FeCo₄Ni₃ (space group P4̄m2, no. 115) by MEAM (force field) -> lowest q = 0 optical phonon frequency ν_opt (minus sign if imaginary) 148.9 1/cm
HfZr₂SiO₈ (space group P2/m, no. 10) by DFT (PBEsol) -> heat of formation -3.2 eV atom⁻¹
Mo₃Co (space group P4/mmm, no. 123) by LDA (VWN) -> magnetic moment 0.4 μB per atom
YSc2N3 (space group C2/m) by PET-OMat-S (machine-learned potential) -> VRH shear modulus G 133.3 GPa, E_VRH 319.6 GPa
β-quartz SiO₂, biaxially strained by -3% in the (0001) plane by DFT (PBE) -> computed minimum direct band gap 5.696 eV; vs lab value: unstrained SiO2 (P42/mnm): optical gap = 8.75 eV (single crystal, 290 K, optical absorption threshold)
Si₂SeCTe₅ (space group P3m1, no. 156) by rVV10 (remark: doubtful: the result may have an error that comes from the set-up or the analysis) -> avg. 1NN shell distance (Si site) 2.926 angstrom
ordered Sc₀.₅Ga₀.₅N (space group P4/mmm, no. 123) by DFT (r2SCAN) -> mean atomic volume 11 Å³ per atom
GeSi5N8 (space group Pm), -1.5% biaxial strain in the (001) plane by DFT (PBEsol) -> directionally averaged hole effective mass (harmonic mean) 1.150 m0, elastic strain energy 6.927 meV atom⁻¹, mean biaxial stress (tension positive) -6.836 GPa